DFT results

PET-OMat-S (machine-learned potential) run on cubic SrVO3 in Pm-3m finished: atomic volume = 12 A^3/atom; vs measured: volume = 11.35 Å³/atom (diffraction)
PET-OMat-S (machine-learned potential) run on Ni3In2Sb2 in No. 12, under biaxial strain of +3% in the (001) plane finished: atomic volume = 19 A^3/atom
SevenNet-0+D3(BJ) (machine-learned potential) run on trigonal Te in P3121, +1% biaxial strain in the (10-10) plane (remark: doubtful) finished: atomic volume = 31 A^3/atom; vs measured: unstrained Te (P3121): volume = 33.94 Å³/atom (diffraction)
PET-OMAD-S (machine-learned potential) run on TaNbFe4In2 in No. 166 finished: atomic volume = 14 A^3/atom